DFT (PBE) run on CSi (P3m1), +1.5% (10-10) biaxial strain finished: directionally averaged hole effective mass (harmonic mean) = 0.583 m0, strain-induced change in total energy = 6.970 meV/atom, average in-plane normal stress (+ tensile, − compressive) = 7.608 GPa [measured: unstrained CSi (α, P63mc): hole mass = 1 m_e (weighted average)]
DFT (PBE) run on Ge3C (C2/m), -2% biaxial strain in the (010) plane finished: computed band gap = 0.00 eV
DFT (PBEsol) run on wurtzite InN (P6₃mc), pressure: 1.5 GPa (remark: without LO-TO splitting) finished: maximum zone-center phonon frequency (no LO-TO splitting) = 570 1/cm [measured: InN (F-43m): highest zone-centre phonon = 457 cm⁻¹ (film, Raman scattering)]
DFT (PBE) run on CdMgO₅Zn₃ (R3m), -1.5% (10-10) biaxial strain finished: computed band gap = 0.50 eV
DFT (PBEsol) run on AsCu₄Sb (P4mm), uniaxial ε_[100] = +2%, ε_⊥ = 0 finished: electronic density of states near the Fermi level (within about 0.2 eV) = 0.322 states/eV per atom, strain-induced change in total energy = 2.713 meV/atom, σ (uniaxial, tension positive) = 3.131 GPa
DFT-LDA run on Ba₂Fe₃LaO₉ (P-3m1) finished: net spin moment = 0.63 μB/atom
optB88-vdW run on CoCuGeSi (Pmc21) finished: electronic density of states near the Fermi level (within about 0.2 eV) = 0.318 states/eV per atom
r²SCAN+D3(BJ) run on Janus SSeSn (P3m1), +1% (0001) biaxial strain, out-of-plane dimension fixed finished: computed direct band gap = 1.743 eV
MACE-MPA-0+D3(BJ) (machine-learned potential) run on 3R-CuInO₂ finished: atomic volume = 14.0 Å³ per atom [measured: volume = 13.60 Å³/atom (diffraction)]
HSE06@PBE run on AlGa₂N₃ (P3m1), +1% (11-20) biaxial strain finished: computed band gap = 3.57 eV [measured: AlGa2N3 (alloy, P63mc): band gap = 4.09 eV (film, photoluminescence peak)]
PET-MAD-S 1.6 (machine-learned potential) run on BaF₈Sr₃ (Pm-3m) finished: bulk modulus B_0 = 69 GPa
PBE+D3(BJ) run on Bi₂SSeTe (R3m) finished: atomic volume = 28.8 Å³ per atom